First-principles data

Task: estimate the rSCAN result for SrCuTeO6 (P312).
Answer: net magnetic moment μ 0.11 μB/atom

Q: What does PBEsol give for Ag7Pb3 (C2/m, monoclinic) (7.5 GPa)?
A: The mean atomic volume is 18.5 Å³/atom.

Task: estimate the SCAN result for LaO6Sn2Ta (Fm-3m, cubic).
Answer: heat of formation -2.23 eV/atom

Task: estimate the r²SCAN-L result for GaHf6InN (P3m1, trigonal).
Answer: mean density of states in a window of roughly ±0.2 eV centred on EF 0.873 states/eV per atom

As measured, Cu4O3 (I41/amd) has an ordered moment of 0.46 μB (for Cu, on Cu²⁺, the only magnetic site, by neutron diffraction, on a natural single crystal).
Task: estimate the PBEsol result for paramelaconite (Cu4O3) (under biaxial strain of -2.4% in the (110) plane, other dimensions fixed).
Answer: mean density of states in a window of roughly ±0.4 eV centred on EF 0.427 states/eV per atom, near-EF spin polarization 3.65 % and maximum local spin moment 0.252 Bohr magnetons

Task: estimate the HSE06 result for GaInSe2 (Imma, orthorhombic).
Answer: mean density of states in a window of roughly ±0.4 eV centred on EF 0.298 states/eV per atom

Q: What does PBEsol give for O4TiZr (P2/c, monoclinic) ((010) in-plane biaxial strain of -2%)?
A: The electron effective mass is 1.83 m_0.

Q: What does PBE+U give for B2O6RbV (Pmn21, orthorhombic)?
A: The a-axis lattice constant is 7.361 Å, the length of lattice vector b is 4.327 Å and the c-axis lattice parameter is 9.066 Å.

Q: What does BEEF-vdW give for Cu2SeTe2Ti (Cmc21, orthorhombic) (remark: doubtful: it includes the strain energy of another functional's geometry)?
A: The heat of formation is -0.37 eV/atom.

Q: What does v2-sregTM give for MnSe4Ta2 (C2/m, monoclinic) (up-up-down magnetic order)?
A: The mean density of states in a window of roughly ±0.4 eV centred on EF is 0.346 states/eV per atom, the near-EF spin polarization is 4.97 % and the maximum local spin moment is 4.031 Bohr magnetons.

Q: What does PBEsol give for La5SnZn2 (I4/mcm, tetragonal)?
A: The incompressibility is 45 GPa.

Task: estimate the HSE06 result for LaO6Rh2 (P-31m, trigonal) (under biaxial strain of +2.4% in the (10-10) plane, other dimensions fixed).
Answer: maximum local spin moment 0.783 Bohr magnetons

Task: estimate the SOGGA11 result for AlCo3Cu2 (C2/m, monoclinic).
Answer: net magnetic moment μ 0.56 μB/atom

Q: What does LDA give for Rb2CuVCl6 (P-3m1) (remark: doubtful: it includes the strain energy of another functional's geometry)?
A: The heat of formation is -1.54 eV/atom.

Q: What does r2SCAN give for Ni3AgCu2Sb2 (R3m)?
A: The mass density is 9.421 g/cm³, the average distance from each atom to its closest neighbor is 2.557 Å, the a-axis lattice constant is 4.267 Å, the c-axis lattice parameter is 21.95 Å and the average distance from the Sb site to its 14 nearest neighbors is 2.836 Å.

Measurements on PbS (NaCl type, Fm-3m) find a band gap of 0.42 eV (300 K, direct).
Q: What does DD-RSH-CAM give for PbS (Cmcm, orthorhombic)?
A: The calculated Eg is 1.47 eV.